stannite Cu2CdSnS4 (space group I-42m, tetragonal), Ti-for-Cd substitution (Ti_Cd), substitution level 1/4; WC (remark: doubtful); net μ_spin per cell 0.327 Bohr magnetons; maximum local spin moment 0.136 Bohr magnetons
MgNiO3 (space group Pnma, orthorhombic), (100)-oriented surface, film 5.1 angstroms in thickness; DFT (PBEsol); surface energy γ 1.25 J/m^2
K2MnCl6 (space group Fm-3m, cubic), Se-for-Cl substitution (Se_Cl), substitution level 1/24; RS-DDH; net μ_spin per cell 13 Bohr magnetons; maximum local spin moment 3.349 Bohr magnetons
CsCaSbBr6 (space group P312); DFT (r2SCAN); computed direct gap Eg,dir 3.433 eV
PdAu5In2 (space group Pbam, orthorhombic); PET-MAD-S 1.6 (machine-learned potential); formation energy from the elements -0.20 eV atom⁻¹
FeSeS (space group P213, cubic), (001)-oriented surface, film 13.8 angstroms in thickness; hybrid DFT (HSE06); ionisation energy 5.95 eV
MgPb3Se2Te2 (space group R3m), P substituting for Se (next to 3 Mg and 3 Pb), 1 in 8; DFT (PBEsol); computed largest eigenvalue gap in the neighborhood of the Fermi level 0.263 eV; computed energy of the lowest unoccupied state relative to the highest occupied state 0.000 eV
CaTa2NbO8 (space group Cm, monoclinic); PBEsol+DMFT; maximum dynamically screened moment of a d shell in the paramagnetic state 0.549 Bohr magnetons; highest instantaneous on-site magnetic moment of the d electrons 1.467 Bohr magnetons; quasiparticle mass enhancement 1.795
HfIrSn (space group F-43m, cubic), (110)-oriented surface, film 4.5 angstroms in thickness; r²SCAN+SOC (remark: doubtful: it includes the strain energy of another functional's geometry); surface energy γ 1.72 J/m^2
HfVSnS6 (space group Cm, monoclinic); DFT (LDA); maximum local spin moment 0.897 Bohr magnetons
Y8Pt3PSe4 (space group R-3m), neutral Y vacancy (next to 3 Pt and 3 Se), 32-atom cell; DFT (PBEsol); average outward breathing displacement of the defect's nearest neighbours -0.381 Å; displacement d_max of the most displaced host atom 0.671 Å
CsMnCl3 (space group R3m), In substituting for Mn (site 2 of 3), 1 in 6; BEEF-vdW (remark: doubtful: the moment doesn't fit the electron count, so bands are partly filled on this k-mesh); net μ_spin per cell 5.781 Bohr magnetons; maximum local spin moment 4.479 Bohr magnetons
ordered Cs0.5K0.5InPb (space group P4mm, tetragonal), Ca-for-K substitution (Ca_K), substitution level 1/4; DFT (r2SCAN) (remark: doubtful); substitution energy E_sub -0.30 eV
PtPdNi6 (space group P4/mmm), Co substituting for Pd, 1 in 4; DFT (r2SCAN); density of states within about 0.4 eV of the Fermi energy 1.049 states/eV per atom; degree of spin polarisation around EF -70.93 %; net μ_spin per cell 23.48 Bohr magnetons; maximum local spin moment 2.003 Bohr magnetons
Hf2Ti2SnS10 (space group C2/m, monoclinic), nanosheet, 1-layer-thick film; rVV10; electron affinity χ 5.78 eV
CsRbK2Pt2Te4 (space group C2); hybrid DFT (HSE06) (remark: doubtful); CBM effective mass 0.43 m_e
Hf2TiV2S10 (space group P-3m1, trigonal), Bi-for-vanadium substitution (Bi_V), substitution level 1/6; vdW-DF2 (remark: doubtful: the cells may differ in a second way, such as a distortion that only some of them made, so their differences needn't come from the stated change); density of states within about 0.4 eV of the Fermi energy 0.319 states/eV per atom; degree of spin polarisation around EF 69.02 %; maximum local spin moment 1.329 Bohr magnetons
HfGaAl2 (space group I4/mmm, tetragonal), Si-for-Al substitution (Si_Al), substitution level 1/18; HSE12s; density of states within about 0.4 eV of the Fermi energy 0.234 states/eV per atom
LaFe2C2 (space group Fddd, orthorhombic), (010)-oriented surface, film 4.3 angstroms in thickness; DFT (PBEsol); computed energy band gap 0.00 eV
defect chalcopyrite ZnGa2Se4, Cd-for-Zn substitution (Cd_Zn), substitution level 1/5; hybrid DFT (HSE06); computed largest eigenvalue gap in the neighborhood of the Fermi level 2.460 eV; computed energy of the lowest unoccupied state relative to the highest occupied state 2.460 eV; vs measured: undoped ZnGa2Se4 (I-4): band gap = 2.47 eV (powder, 295 K, diffuse reflectance)
CaY3 (space group P63/mmc), (10-11) surface, 8.5 Å film; MGGAC; density of states within about 0.2 eV of the Fermi energy 1.865 states/eV per atom
Eu3B2O6 (space group R-3c), Al substituting for B, 1 in 8; hybrid DFT (HSE06); computed largest eigenvalue gap in the neighborhood of the Fermi level 1.906 eV; computed energy of the lowest unoccupied state relative to the highest occupied state 0.135 eV; net μ_spin per cell 82 Bohr magnetons; maximum local spin moment 6.762 Bohr magnetons
Ti5Ge3 (space group P63/mcm, hexagonal), Au-for-Ti substitution (Au_Ti) (15-fold site), substitution level 1/20; vdW-DF3-opt1 (remark: doubtful: it includes the strain energy of another functional's geometry); substitution energy E_sub 1.30 eV
VPd2, thin (100)-oriented layer, ≈12-Å-thick layer; DFT (r2SCAN); E_vac − EF 4.31 eV